Calculated properties

| crystal | space group | theory | volume [Å³ per atom] | expt. |
|---|---|---|---|---|
| ZrRuAl | Cmcm | r2SCAN | 17.1 | - |
| zinc-blende ZnS | F-43m, no. 216 | HISS | 19.6 | volume 19.09 Å³/atom (diffraction) |